Calculated properties

LDA gives R8 Ge (R-3) (remark: without LO-TO splitting) a highest zone-center phonon frequency of 269 cm-1. Experimentally, Ge (diamond cubic, Fd-3m) has a highest zone-centre phonon of 300.5 cm⁻¹ (300 K, micro-Raman spectroscopy).
HSE06@PBE gives Ga4In4SSe7 (Pm) (+2.4% strain along [010], no Poisson relaxation) a calculated band gap of 0.99 eV.
MACE-MPA-0 (machine-learned potential) predicts that MgMoO3 (Cmcm) (remark: doubtful: it relaxed to a cell whose proportions differ from the given one's by over 8%) has a lowest optical phonon at the zone centre (negative if imaginary) of -191.0 cm⁻¹.
PBE gives CdCaF4 (R-3m) (+2.25% (10-10) biaxial strain, out-of-plane dimension fixed) a mean electron effective mass of 0.57 m_e.
vdW-DF-cx gives Sc2YLaO6 (Cm) (-1% (001) biaxial strain) a mean electron effective mass of 1.30 m_e.
PBE predicts that Ru7Nb5AlTi (Amm2) (under uniaxial strain of +1% in the [010] direction) has a calculated band gap of 0.00 eV.
PBE predicts that NbHfCaSrO6 (I-4) has a density of states within about 0.2 eV of the Fermi level of 0.279 states/eV per atom.
PET-OMAD-S (machine-learned potential) predicts that PtRh (R-3m) ([1-100], [11-20] shear strain component = +3.6%) has an energy relative to the unstrained cell of 7.155 meV/atom and a shear stress of 4.486 GPa.